Simulation summary

- Ca2CdBi2 intermetallic (Cmc21, orthorhombic): HSE06 enthalpy of formation -0.8 eV atom⁻¹
- CoNiB2 (Amm2): r²SCAN enthalpy of formation -0.3 eV atom⁻¹
- Ba4AsSe2Br (P2/m, monoclinic): HSE06 enthalpy of formation -2.0 eV atom⁻¹
- Ga5C3N (P63mc, hexagonal): PET-MAD-S 1.6 (machine-learned potential) enthalpy of formation 0.2 eV atom⁻¹
- L21 TiFe2Al: LDA (remark: doubtful: it includes the strain energy of another functional's geometry) enthalpy of formation -0.5 eV atom⁻¹
- MoPdZn2 intermetallic (P4/mmm, tetragonal): r²SCAN enthalpy of formation -0.2 eV atom⁻¹
- MgAu2ZnGa intermetallic (P3m1, trigonal): PBEsol+D3(BJ) (remark: doubtful: it includes the strain energy of another functional's geometry) enthalpy of formation -0.3 eV atom⁻¹
- Nb4CN3 (Amm2, orthorhombic): r2SCAN+SOC enthalpy of formation -1.1 eV atom⁻¹
- KInS2 (I-4m2): PBEsol enthalpy of formation -0.9 eV atom⁻¹
- Mg2HfTiO6 (R3): rSCAN enthalpy of formation -3.4 eV atom⁻¹
- Ge2BiGaSe5 (Cm, monoclinic): optB86b-vdW (remark: doubtful: it includes the strain energy of another functional's geometry) enthalpy of formation -0.3 eV atom⁻¹
- strontium cobalt gold nitride Sr2CoAuN (P4/mmm, tetragonal): HSE06 enthalpy of formation -0.4 eV atom⁻¹
- TiTaIr2 (Pm): SG4 enthalpy of formation -0.7 eV atom⁻¹
- hafnium tantalum nitride Hf2TaN3 (Immm, orthorhombic): PBEsol enthalpy of formation -1.6 eV atom⁻¹
- lithium copper scandium telluride LiCuSc2Te4 (I-42m, tetragonal): SevenNet-0 (machine-learned potential) enthalpy of formation -0.9 eV atom⁻¹
- AlSnSe3 (P-31m): HSE06+D3(BJ) (remark: doubtful: it includes the strain energy of another functional's geometry) enthalpy of formation -0.6 eV atom⁻¹
- ordered HgS0.5Se0.5 (I-42d, tetragonal): vdW-DF2 enthalpy of formation -0.2 eV atom⁻¹
- Sr2IrPtCN (F222, orthorhombic): MACE-MPA-0 (machine-learned potential) enthalpy of formation -0.4 eV atom⁻¹
- scandium indium aluminum nitride Sc3In2AlN6 (P2/m, monoclinic): PET-OMAD-S (machine-learned potential) enthalpy of formation -1.1 eV atom⁻¹
- AlNi2Cu3 (P6/mmm): PBEsol enthalpy of formation 0.0 eV atom⁻¹
- HfIn2Al intermetallic (I-4m2, tetragonal): SevenNet-0 (machine-learned potential) enthalpy of formation -0.1 eV atom⁻¹
- ordered Mg0.2Hg0.8S (R3m, rhombohedral): LDA enthalpy of formation -0.5 eV atom⁻¹
- TiPdIrAu intermetallic (I-4m2, tetragonal): PBEsol enthalpy of formation -0.5 eV atom⁻¹
- B6P2AsSb3 (P3m1, trigonal): r2SCAN+rVV10 enthalpy of formation 0.1 eV atom⁻¹
- NbW3Mo2C3 (P3m1): HSE06 (remark: doubtful: it includes the strain energy of another functional's geometry) enthalpy of formation -0.1 eV atom⁻¹
- VPt3Zn2 (P4/mmm): AM05 enthalpy of formation -0.6 eV atom⁻¹
- SrAlZn2Si2 (P-3m1): optB86b-vdW enthalpy of formation -0.2 eV atom⁻¹
- zinc indium oxide Zn3InO4 (I-42m, tetragonal): PBEsol enthalpy of formation -1.3 eV atom⁻¹
- Al4P3Bi (R3m, rhombohedral): PET-MAD-S 1.6 (machine-learned potential) enthalpy of formation -0.5 eV atom⁻¹
- Pd3In intermetallic (P63/mmc, hexagonal): HSE06 (remark: doubtful: it includes the strain energy of another functional's geometry) enthalpy of formation -0.6 eV atom⁻¹; vs observed: Pd3In (I4/mmm): formation enthalpy -212.6 kJ/mol, or -0.5509 eV/atom (powder, 320 K, liquid-tin solution calorimetry)
- tantalum niobium ruthenium nitride TaNbRuN3 (Amm2, orthorhombic): vdW-DF3-opt1 (remark: doubtful: it includes the strain energy of another functional's geometry) enthalpy of formation -0.8 eV atom⁻¹
- alpha-Si3N4 (P31c): PET-OMAD-S (machine-learned potential) enthalpy of formation -1.3 eV atom⁻¹; vs observed: formation enthalpy -850.9 kJ/mol (α)